Simulation summary

Te<sub>2</sub>As<sub>2</sub>Se, scandium-for-tellurium substitution (ScTe) in a sheet, 1 in every 24 substituted
functional: HSE06 hybrid DFT
remark: doubtful: the cells may differ in a second way, such as a distortion that only some of them made, so their differences needn't come from the stated change
theoretical largest gap near E<sub>F</sub>: 0.962 eV

Mn2Co4Ga2C, (101) film, about 8 Å thick (on the ordered crystal's own axes), with Ni for the outermost Co
functional: HSE06 hybrid DFT
remark: doubtful
WF: 4.8 eV

M-YNbO4, Mn substituting for Y, 1 in 4
functional: DFT (PBEsol)
substitution energy: 7.1 eV

Hf<sub>2</sub>N<sub>2</sub>O (100) surface (space group No. 12), 4.4-Å-thick slab
functional: DFT (PBEsol)
theoretical minimum direct band gap: 2.088 eV

Cd2GeSiP4 (space group I-4)
functional: evGW0@r2SCAN
theoretical energy band gap: 2.1 eV

Cs<sub>3</sub>K<sub>2</sub>NaAs<sub>2</sub> (cesium potassium sodium arsenide) (space group No. 12)
functional: SevenNet-l3i5 (machine-learned potential)
bulk modulus: 16 GPa

Cs<sub>2</sub>MgCl<sub>4</sub> (cesium magnesium chloride) (space group No. 139)
functional: PET-MAD-S 1.6 (machine-learned potential)
cell volume per atom: 31 Å^3/atom
measured: Cs2MgCl4 (Pnma): volume 34.72 Å³/atom (diffraction)

Ti<sub>2</sub>InN (titanium indium nitride) (space group No. 160), (11-20) slab, 4.6-Å-thick slab
functional: DFT-LDA
remark: doubtful: it includes the strain energy of another functional's geometry
surface energy: 2.1 J m-2

Mo<sub>3</sub>Al<sub>2</sub>C (molybdenum aluminum carbide) (space group No. 213), (001) slab, 5.1-Å-thick slab
functional: r2SCAN meta-GGA
WF: 4.2 eV

CsIBr<sub>2</sub> (space group No. 166)
functional: rev-vdW-DF2
hole effective mass m<sub>h</sub>* harmonically averaged over directions: 1.554 m0

Ag<sub>4</sub>GeSb<sub>3</sub>Te<sub>8</sub> (space group No. 166), neutral silver vacancy (VAg) (site 1 of 2), relative to the pure elements, supercell of 32 atoms
functional: PET-OMat-S (machine-learned potential)
defect formation enthalpy ΔH<sub>f</sub>: 0.1 eV

BaSrCu6O8 (space group Immm)
functional: MACE-MPA-0 (machine-learned potential)
S-wave velocity of the polycrystalline material: 2.664 km s⁻¹
Debye temperature (elastic): 360.4 K

Cu<sub>3</sub>BiSe<sub>4</sub> (copper bismuth selenide) (space group No. 121), tin-for-bismuth substitution (SnBi), 1 in every 4 substituted
functional: DFT (PBEsol)
substitution energy: -0.8 eV

zircon (ZrSiO<sub>4</sub>), gallium-for-zirconium substitution (GaZr), 1 in every 6 substituted
functional: BEEF-vdW
substitution energy: 8.8 eV

Y2ScRh3, (010) film, about 14 Å thick ({110} on the underlying cubic axes), with Co for the outermost Rh
functional: HSE06 hybrid DFT
remark: doubtful
DOS within ~0.2 eV of E<sub>F</sub>: 0.531 states/eV per atom

Ag<sub>3</sub>Al<sub>7</sub> intermetallic (space group No. 12), (110) slab, 11.5-Å-thick slab
functional: r2SCAN meta-GGA
WF: 4.1 eV